compound & space group & system & theory & volume [Å³/atom] & expt. \\
\hline
MoSiGe & P3$_2$12 & -0.75% biaxial strain in the (0001) plane & HSE06 hybrid DFT & 14 & - \\
In$_4$AuCuSc$_6$ & I4/mmm & -1.5% biaxial strain in the (001) plane & GGA-PBEsol & 20 & - \\
CsIO$_3$ & R3m & - & GGA-PBEsol & 20 & volume 20.37 Å³/atom (296 K, diffraction) \\
BiSr$_2$SbO$_6$ & R$\bar{3}$ & at 2 GPa & DFT-LDA & 14 & - \\
MgPt$_3$ & Pm$\bar{3}$m & - & EAM (force field) & 16 & MgPt3 (P4/mmm): volume 14.00 Å³/atom (diffraction) \\
TiS & P6$_3$/mmc & -0.8% biaxial strain in the (10-10) plane & DFT-LDA & 14 & unstrained TiS (P63/mmc): volume 15.18 Å³/atom (diffraction) \\
AlAgTe$_2$ & Pmn2$_1$ & +1.6% biaxial strain in the (100) plane & rev-vdW-DF2 & 32 & unstrained AlAgTe2 (I-42d): volume 29.31 Å³/atom (diffraction) \\
ordered Si$_{0.5}$Ge$_{0.5}$ & P$\bar{6}$m2 & - & r2SCAN meta-GGA & 21 & - \\
ordered SnS$_{0.5}$Se$_{1.5}$ & C2 & - & r2SCAN meta-GGA & 32 & - \\
ordered Sc$_{0.5}$In$_{0.5}$N & R$\bar{3}$m & at 5 GPa & GGA-PBEsol & 12 & - \\
WCaBa$_2$O$_6$ & C2/m & - & r2SCAN+rVV10 & 15 & WCaBa2O6 (I4/m): volume 14.76 Å³/atom (diffraction) \\
Fe7Mn & Im-3m & - & HSE06 hybrid DFT & 13 & - \\
Zr2VIn & P4/mmm & - & r2SCAN meta-GGA & 20 & - \\
Zn$_3$Pt$_2$Sc & P6/mmm & -0.5% biaxial strain in the (0001) plane & r2SCAN+D3(BJ) & 16 & - \\
Hf3TiCN3 & Pm-3m & - & GGA-PBEsol & 11 & - \\
CsIBr$_2$ & R$\bar{3}$m & - & PET-OMAD-S+D3(BJ) (machine-learned potential) & 35 & - \\